VP2O6 [C2/c, #15] by r2SCAN+U => K0 67 GPa
MgVSiO4 [P4122, #91] by r2SCAN+U => mean atomic volume 9.7 A^3/atom
Be2GeSiN4 [Pmn21] by evGW0 from r2SCAN => minimum direct band gap (evGW0) 6.65 eV
Co2RuAl3 [P-3m1] by r²SCAN => spin polarization of the current (negative for minority spin) 0.00 %, smallest principal plasma frequency 4.78 eV, free-carrier plasma frequency along the direction where it is highest 5.22 eV, ρλ product 13.5 10⁻¹⁶ Ω m², minimum ρλ over the transport axes 12.9 10⁻¹⁶ Ω m², worst-axis ρλ product 14.7 10⁻¹⁶ Ω m²
Nb3Ni8Pd [I4/mmm, #139] by r²SCAN => rigidity modulus 93 GPa, Young's modulus (Y) 246 GPa
HgAl2Te4 [I-4, #82], point defect Ag_i by r2SCAN+rVV10 => ΔV on adding one Ag atom 33.2 Å3, total magnetic moment of the cell with one extra Ag atom relative to the pristine cell 0.00 μ_B
Ti2BN [P63/mmc, #194] by RPA on RPBE's orbitals, for r2SCAN's lowest face => RPA surface energy 2.69 J m⁻²
Li3Y5Te8 [R-3m] by r2SCAN+rVV10 => K0 46 GPa
BiNiO4 [I41md, #109] by r²SCAN => K0 151 GPa
dysprosium orthogallate [P63cm, #185] by HSE06 (remark: 4f levels left out) => calculated band-gap energy 4.69 eV
BaSrGeSi3 [Pnma, #62], (0 0 1) surface plane by r²SCAN => E_vac − E_VBM 3.41 eV
Mn12Ge11O32(CO4) [P1, #1] by HSE06 => mean atomic volume 11.8 A^3/atom
V14Mo14O76Te [R3, #146] by r2SCAN+rVV10 => mean atomic volume 14.0 A^3/atom
PbZn2(PO4)2 [P21/c, #14] by G0W0 from r2SCAN (with r2SCAN's spin-orbit coupling added) => calculated smallest direct gap from G0W0 with spin-orbit coupling 6.67 eV, calculated offset of the smallest direct gap above the band gap in G0W0 with SOC 0.08 eV
Sc2Co3Al [P63/mmc, #194], (20-21) surface plane by r²SCAN => γ_surf 1.99 J m⁻²
NbMo3O11 [P21/c, #14] by r2SCAN+rVV10 => ρ_calc 4.19 g/cc, E_hull (compound itself excluded from the hull) 20 meV/atom, E_coh 6.02 eV atom⁻¹, density of states at the Fermi energy 0.16 per eV per atom
Pd8Au7In3 [Cmmm, #65] by vdW-DF-cx => ρ_calc 14.51 g/cc, E_hull (compound itself excluded from the hull) 16 meV/atom, density of states at the Fermi energy 0.30 per eV per atom
lanthanum [Fm-3m, #225] by r2SCAN+rVV10, with faces that a learned potential relaxed and DFT didn't => E_form of a 5 nm particle from MLFF-relaxed slabs not re-relaxed in DFT 0.319 eV atom⁻¹
BaZnAl4Si2 [R3m, #160] by r²SCAN => surface energy for the energetically favored orientation and termination 0.66 J m⁻²
MoO(OH) [I4/m] by r2SCAN+U => ρ_calc 4.49 g/cc, E_hull (compound itself excluded from the hull) 85 meV/atom
calcite-type FeBO3 [R-3c] by r2SCAN+U => K0 196 GPa [measured: bulk modulus 200.1 GPa (rhombohedral calcite-type, low-pressure high-spin, single crystal, 298 K, single-crystal XRD)]
KInGe4Se8S2 [I-4] by r2SCAN+rVV10 => E_f -0.48 eV atom⁻¹
Ti6C2N [P42/mnm], (211) surface by r²SCAN => electron work function 3.35 eV
CuGe2N3 [Cmc21, #36], (1 0 0) surface plane by r²SCAN (remark: may be polar) => γ_surf 1.62 J m⁻²
Sr2Al3O6 [I-43m] by r²SCAN => K0 32 GPa
Ti3P-type Nb3Si [P42/n], (110) surface by r²SCAN => electron work function 3.66 eV
HgCd3Nb4O14 [C2, #5], (1 0 0) surface plane by r²SCAN => γ_surf 1.28 J m⁻²
Li3Zn4GaAl2Si10S10 [C2/m, #12] by HSE06 => calculated direct band gap 1.18 eV
calcium pyroarsenate [P-1, #2] by r²SCAN => electron self-trapping energy 0.85 eV, depth of the electron polaron state below the conduction band minimum 3.14 eV, self-trapping energy of a metal- or metalloid-centered electron polaron 0.85 eV
BaHfN2 [P63/mmc] by r2SCAN+rVV10 => rigidity modulus 102 GPa, Young's modulus (Y) 252 GPa
CdGeI4 [P-3m1], interstitial H by r2SCAN+rVV10, against HSE06's band edges => EC − ED 1.50 eV, defect acceptor level above the valence band edge 1.16 eV, ionisation energy of the defect's deepest level with respect to the closer band edge 1.16 eV, H⁺ interstitial formation energy at the valence band edge 0.73 eV
Ti4SiB7 [P-3m1, #164] by r²SCAN => ρ_calc 4.36 g/cc, E_hull (compound itself excluded from the hull) 57 meV/atom, E_coh 6.55 eV atom⁻¹, density of states at the Fermi energy 0.15 per eV per atom